Computed values

Crystal  Space group  System  Method  Remark  Result  experiment
tetragonal Se4TiZr  P4/nbm  -  MACE-MPA-0+D3(BJ) (machine-learned potential)  -  volume per atom 22 Å^3/atom  Se4TiZr (P2/m): volume = 23.13 Å³/atom (diffraction)
tetragonal CdTe2Zn  P-4m2  -0.5% uniaxial deformation along [100]  DFT-PBEsol  -  computed bandgap energy 0.8 eV  -
WZr2TaSi4  Pmmm  -  DFT-PBEsol  -  density 8.514 g/cm3; average nearest-neighbour interatomic distance 2.601 Å; a 3.642 Å; lattice parameter b 4.650 Å; lattice parameter c 7.597 Å; mean bond length between the W site and its 4 nearest neighbours 2.563 Å  -
trigonal Al4AsIn2PSb4  P3m1  strained +2.25% in shear between [1-100] and [11-20]  SevenNet-0 (machine-learned potential)  -  E_strained − E_unstrained 0.820 meV per atom; σ_shear 0.400 GPa  -
tetragonal Cl5Cs3Zn  I4/mcm  +0.5% uniaxial deformation along [100]  DFT-PBE  doubtful  hole conductivity effective mass (directional harmonic mean) 2.286 m₀  -
orthorhombic FeNi2Pt3  Pmmm  +1.5% (001) biaxial strain, out-of-plane dimension fixed  DFT-PBE  -  average DOS within approximately ±0.4 eV of the Fermi level 1.243 states/eV per atom; spin polarization near the Fermi level -44.58 %; largest local magnetic moment (spin contribution) 3.058 μ_B; E_strained − E_unstrained 8.855 meV per atom; half-trace of the in-plane stress tensor (compression negative) 6.749 GPa  -
tetragonal Ge4Si3Sn  I-42m  strained +1.2% in shear between [001] and [110]  GFN1-xTB (tight binding)  -  E_strained − E_unstrained 0.459 meV per atom; σ_shear 0.505 GPa  -
tetragonal Cs2I6InLi  P4/mmm  -  MACE-MPA-0 (machine-learned potential)  doubtful: it relaxed to a cell whose proportions differ from the given one's by over 8%  volume per atom 46 Å^3/atom  -
cubic O3PbSi  Pm-3m  -  revPBE  -  volume per atom 11 Å^3/atom  O3PbSi (P2/c): volume = 14.79 Å³/atom (diffraction)
rhombohedral C2TaV  R-3m  -  DFT-PBEsol  -  average DOS within approximately ±0.2 eV of the Fermi level 0.406 states/eV per atom; Fermi velocity averaged over the Fermi surface 4.937 10⁵ m/s; Drude plasma energy ħω_p averaged over directions 5.372 eV; basal-plane Drude plasma energy ħω_p 5.601 eV; bare c-axis plasma frequency ωp,c 4.882 eV; direction-averaged ρλ 9.341 10⁻¹⁶ Ω m²  -
monoclinic HfSi2Zr  P2_1/c  +1.5% uniaxial deformation along [001]  DFT-PBEsol  -  volume per atom 17 Å^3/atom  -
monoclinic MgO4Zn3  Pm  -  DFT-PBE  -  formation energy from the elements -1.7 eV per atom  -